Calculated properties

## VSi2 in I4/mmm
r2SCAN meta-GGA results
volume: 13 Å³/atom
lab value: VSi2 (P6422): volume = 12.82 Å³/atom (diffraction)

## SSe₃Sn₂ in P3m1, -2.25% (0001) biaxial strain
HSE06@PBE results
theoretical band gap: 1.0 eV

## ClLiNNb in P-6m2, +2.4% (0001) biaxial strain
optB86b-vdW results
density of states within about 0.2 eV of the Fermi level: 0.557 states/eV per atom

## Ba₂O₆TiZr in Fm-3m, uniaxial strain ∥ [110]: -1.5%, transverse dimensions constant
DFT-LDA results
theoretical smallest direct gap: 2.361 eV

## Bi₂CaMg₂ in P-3m1
r2SCAN meta-GGA results
bulk modulus: 39 GPa
lab value: bulk modulus = 37 GPa (synchrotron XRD in a diamond anvil cell)

## AgF₆PdRb₂ in I4/mmm
GGA-PBEsol results
lattice constant a: 6.111 Å
lattice constant c: 8.673 Å
density: 5.119 g/cm³
mean distance to the nearest neighbour: 2.269 Å

## N₃NbTaTi in Imm2, +2.4% (010) biaxial strain
rSCAN results
theoretical band gap: 0.0 eV

## Hf2ZrNbO8 in Pmm2, +2% biaxial strain in the (001) plane, other dimensions held
revPBE results
remark: doubtful: the average over energy may be far from the value at the Fermi level itself, and can even change the other way
density of states within about 0.4 eV of the Fermi level: 0.250 states/eV per atom

## In₃O₆Sc in R3, -0.75% (0001) biaxial strain
GGA-PBEsol results
energy relative to the unstrained cell: 1.504 meV/atom
mean in-plane stress, positive in tension: -2.375 GPa

## Ga2AlPAs2 in I-4m2, +3% biaxial strain in the (001) plane
GGA-PBE results
strain normal to the (001) plane: -2.670 %

## Bi₂Ge₂SeTe₄ in Cm
r2SCAN meta-GGA results
remark: without LO-TO splitting
highest zone-center phonon: 172 cm-1

## HfZrO4 in Pmmn, +3% uniaxial strain along [010], other dimensions held
HSE06@PBE results
theoretical band gap: 6.0 eV